Calculated properties

Crystal & Space group & Case & Functional & Result & experimental value \\
\hline
YLu$_{2}$TaO$_{7}$ & Cmcm & - & DFT (r2SCAN) & lattice parameter a 7.335 Å; b lattice parameter 10.34 Å; lattice constant c 7.399 Å & - \\
rutile vanadium dioxide & - & C dopant on an O site ($\mathrm{C_{O}}$), substituted fraction x = 1/16 & DFT (r2SCAN) & lattice parameter a 4.590 Å; lattice constant c 2.840 Å; ⟨d⟩ from the doped site to its 3 NNs 1.931 Å; relative variation of the volume per atom 2.514 % & - \\
HgAsP & R3m & - & DFT-PBEsol & lattice parameter a 3.391 Å; lattice constant c 21.50 Å; crystallographic density D$_{x}$ 7.130 g/cm³; average nearest-neighbor distance ⟨d$_{NN}$⟩ 2.709 Å; shortest nearest-neighbor distance 2.368 Å & - \\
RbAgO$_{2}$ & Pmmm & - & DFT (r2SCAN) & lattice parameter a 3.046 Å; b lattice parameter 3.776 Å; lattice constant c 6.012 Å & - \\
Hf3Zn3N & Fd-3m & Ga substituting for Zn (12-fold site), 1 in 12 & DFT (r2SCAN) & lattice parameter a 11.95 Å; ⟨d⟩ from the doped site to its 12 NNs 2.831 Å; relative variation of the volume per atom 0.232 % & - \\
L21 VNi$_{2}$Ga & - & - & DFT (r2SCAN) & lattice parameter a 5.744 Å; crystallographic density D$_{x}$ 8.344 g/cm³; average nearest-neighbor distance ⟨d$_{NN}$⟩ 2.487 Å; mean bond length at the V site for 8-fold coordination 2.487 Å & a = 5.806 Å (diffraction) \\
Pb$_{8}$Sn$_{2}$Se$_{5}$Te$_{5}$ & P1 & Cl dopant on a Te site ($\mathrm{Cl_{Te}}$) (site 2 of 5), substituted fraction x = 1/10 & DFT-PBEsol & lattice parameter a 4.431 Å; b lattice parameter 7.592 Å; lattice constant c 18.18 Å; ⟨d⟩ from the doped site to its 6 NNs 3.230 Å; relative variation of the volume per atom -0.308 % & - \\
CaRh$_{2}$Si$_{2}$ & I4/mmm & Ge dopant on a Si site ($\mathrm{Ge_{Si}}$), substituted fraction x = 1/10 & DFT (r2SCAN) & lattice parameter a 4.080 Å; lattice constant c 10.04 Å; ⟨d⟩ from the doped site to its 5 NNs 2.474 Å; relative variation of the volume per atom 0.727 % & - \\
Ga$_{2}$Se$_{2}$Te & I4$_{1}$md & P dopant on a Se site ($\mathrm{P_{Se}}$), substituted fraction x = 1/12 & DFT (r2SCAN) & lattice parameter a 7.307 Å; lattice constant c 10.86 Å; ⟨d⟩ from the doped site to its 3 NNs 2.339 Å; relative variation of the volume per atom -0.654 % & - \\
In4AlP3Sb2 & I-4m2 & Ge substituting for Sb, 1 in 6 & DFT (r2SCAN) & lattice parameter a 4.260 Å; lattice constant c 30.64 Å; ⟨d⟩ from the doped site to its 4 NNs 2.548 Å; relative variation of the volume per atom -1.404 % & - \\
Zr5Ti2N7 & I4/mmm & Ta substituting for Zr (site 2 of 3), 4% Ta & DFT (r2SCAN) & lattice parameter a 3.183 Å; lattice constant c 31.47 Å; ⟨d⟩ from the doped site to its 6 NNs 2.229 Å; relative variation of the volume per atom -0.431 % & - \\
RbGdO$_{2}$ & R-3m & - & DFT-PBEsol & lattice parameter a 3.518 Å; lattice constant c 19.36 Å; crystallographic density D$_{x}$ 6.595 g/cm³; average nearest-neighbor distance ⟨d$_{NN}$⟩ 2.477 Å; shortest nearest-neighbor distance 2.335 Å & a = 3.548, c = 19.58 Å (diffraction) \\
Rb$_{2}$CaAgF$_{6}$ & P4/mmm & - & DFT-PBEsol & lattice parameter a 4.388 Å; lattice constant c 8.816 Å & - \\
Hg7STe6 & I-4m2 & Au substituting for Hg (site 4 of 4), 1 in 14 & DFT (r2SCAN) & lattice parameter a 4.549 Å; lattice constant c 45.46 Å; ⟨d⟩ from the doped site to its 4 NNs 2.717 Å; relative variation of the volume per atom -1.329 % & - \\
La$_{4}$GeAs$_{2}$ & I-42d & Bi dopant on a Ge site ($\mathrm{Bi_{Ge}}$), substituted fraction x = 1/4 & DFT (r2SCAN) & lattice parameter a 9.359 Å; lattice constant c 9.270 Å; ⟨d⟩ from the doped site to its 8 NNs 3.348 Å; relative variation of the volume per atom 1.568 % & - \\
FeCoAs$_{4}$ & P2/m & - & DFT-PBEsol & lattice parameter a 5.178 Å; b lattice parameter 2.921 Å; lattice constant c 5.874 Å & - \\